Calculated properties

formula & space group & theory & result & experiment \\
\hline
Co$_{7}$Ge$_{2}$ & P2$_{1}$/m & DFT-r2SCAN & volume 11.2 Å³/atom & - \\
PbHg$_{6}$Al$_{8}$Te$_{20}$ & I$\bar{4}$ & DFT-r2SCAN & volume 33.6 Å³/atom & - \\
RuOs$_{3}$ & P6$_{3}$/mmc & DFT-r2SCAN & formation energy -0.01 eV/atom & - \\
Th$_{3}$SnO$_{7}$ & P4/nmm & DFT-r2SCAN & formation energy -3.66 eV/atom & - \\
La$_{3}$Cu$_{3}$As$_{4}$ & I$\bar{4}$3d & r²SCAN+rVV10 & formation energy -1.04 eV/atom & - \\
TiAlSi & Fdd2 & DFT-r2SCAN & volume 15.2 Å³/atom & - \\
LiCa$_{2}$YSeS$_{3}$ & Pnma & DFT-r2SCAN & density 3.17 g/cm³; energy above competing phases 21 meV/atom; cohesive energy 4.89 eV/atom & - \\
Zn2SiO4 & I-42d & r²SCAN+rVV10 & volume 11.2 Å³/atom & Zn2SiO4 (R-3): volume = 12.52 Å³/atom (diffraction) \\